r²SCAN predicts that Ta2Se2S (P21/m) has a volume per atom of 20 Å³ per atom. r²SCAN predicts that Os3Sn7 intermetallic (Im-3m) has a volume per atom of 21 Å³ per atom. r²SCAN gives MgIr3 intermetallic (Imm2) a volume per atom of 14 Å³ per atom. r²SCAN predicts that ThPt2Ge2 (thorium platinum germanide) (P4/nmm) has a volume per atom of 19 Å³ per atom. r²SCAN predicts that LaScCd intermetallic (P4/nmm) has a volume per atom of 29 Å³ per atom. optB86b-vdW predicts that Ta3In (Pm-3n) has a volume per atom of 18 Å³ per atom. r2SCAN0 gives cubic scandia a volume per atom of 12 Å³ per atom. When it is measured, the volume is 11.92 Å³/atom (diffraction). B3LYP predicts that Ti2SiO6 (P-31m) has a volume per atom of 9 Å³ per atom. PBEsol gives ScW2Al4 intermetallic (I4/mmm) a volume per atom of 16 Å³ per atom. r²SCAN predicts that K4ZnF6 (R-3c) has a volume per atom of 16 Å³ per atom. HSE06+D3 gives RhTh2Br2 (rhodium thorium bromide) (R-3m) a volume per atom of 29 Å³ per atom. r²SCAN gives Mn4RhS8 (manganese rhodium sulfide) (R3m) a volume per atom of 19 Å³ per atom. r²SCAN gives Tl2Ir2O7 (Fd-3m) a volume per atom of 12 Å³ per atom. r²SCAN predicts that CaNi2Si (P63/mmc) has a volume per atom of 17 Å³ per atom. As measured, it has a volume of 17.16 Å³/atom (diffraction). r²SCAN gives Sr3Mg2In intermetallic (P-3m1) a volume per atom of 35 Å³ per atom. r²SCAN predicts that Sc6Ni2Pd intermetallic (Immm) has a volume per atom of 19 Å³ per atom. r2SCANh gives Li3Sb2(BO3)3 (P21/c) a volume per atom of 11 Å³ per atom. r²SCAN predicts that Sc2Ni2Zn intermetallic (Immm) has a volume per atom of 16 Å³ per atom. r2SCAN+rVV10 gives PdGeSe (P213) a volume per atom of 18 Å³ per atom. r²SCAN predicts that HgCd2Zn2Se5 (mercury cadmium zinc selenide) (I-4m2) has a volume per atom of 26 Å³ per atom. r²SCAN predicts that YNiAg intermetallic (Cmcm) has a volume per atom of 19 Å³ per atom. r²SCAN predicts that Cd2Ge2AsP3 (C2) has a volume per atom of 23 Å³ per atom. r2SCAN+rVV10 predicts that AgZnInTe3 (silver zinc indium telluride) (Cm) has a volume per atom of 32 Å³ per atom. r²SCAN predicts that Fe5Ir7 intermetallic (Cmmm) has a volume per atom of 13 Å³ per atom. HSE06+D3 gives AgBiCr2O8 (I-4) a volume per atom of 12 Å³ per atom. As measured, it has a volume of 12.94 Å³/atom (diffraction). vdW-DF3-opt2 predicts that Y4N3 (yttrium nitride) (R-3m) has a volume per atom of 17 Å³ per atom. r2SCAN+rVV10 gives ordered HgSe0.8S0.2 (R3m) a volume per atom of 28 Å³ per atom. r2SCAN+U gives HoCrO4Br (C2/m) a volume per atom of 16 Å³ per atom. r²SCAN predicts that La2Sc2Ga2O (lanthanum scandium gallium oxide) (I4/mmm) has a volume per atom of 23 Å³ per atom. r²SCAN predicts that TlUO3 (Pm-3m) has a volume per atom of 16 Å³ per atom. r2SCAN+rVV10 gives CrPSe3 (C2/m) a volume per atom of 22 Å³ per atom. r2SCAN+rVV10 gives Cu2SO4 (Fddd) a volume per atom of 12 Å³ per atom.